monoclinic ClGaS$_{2}$Zn (P2/m) was studied in PBE, where its formation energy per atom equals -0.5 eV/atom.
Within MACE-MPA-0 (machine-learned potential), HgZnOSe (P3m1) is found to have a formation energy per atom of -0.5 eV/atom.
An atomically thin sheet of ordered PbSn$_{0.5}$Ge$_{0.5}$S$_{2}$ was studied in PBEsol (remark: doubtful), where its ionization potential equals 3.5 eV.
Within PBEsol, rhombohedral ordered In$_{0.75}$Al$_{0.25}$Sb (R3m) is found to have a formation energy per atom of -0.1 eV/atom.
Within r2SCAN, trigonal AlGaNP (P3m1) ((0001) plane strained biaxially by +1.6%) (remark: without LO-TO splitting) is found to have a maximum zone-center phonon frequency (no LO-TO splitting) of 717 cm^-1.
Within Tersoff (force field), zinc-blende Si$_{0.5}$Ge$_{0.5}$ ((110) plane strained biaxially by -1.2%) (remark: without LO-TO splitting) is found to have a maximum zone-center phonon frequency (no LO-TO splitting) of 460 cm^-1. As measured, Si0.5Ge0.5 (diamond-type random alloy, Fd-3m) has a highest zone-centre phonon of 490 cm⁻¹ (film, 300 K, Raman scattering).
Within PET-OMat-S (machine-learned potential), Hf2Zr5N7 (C2/m) (-1.2% biaxial strain in the (010) plane) is found to have a V/N of 12 Å3/atom.
Within PBE+D3(BJ), monoclinic S$_{4}$SnV (P2/m) is found to have a density of states within about 0.2 eV of the Fermi energy of 0.456 states/eV per atom, a spin polarisation near the Fermi level of 61.13 % and a largest on-site spin moment of 0.804 Bohr magnetons.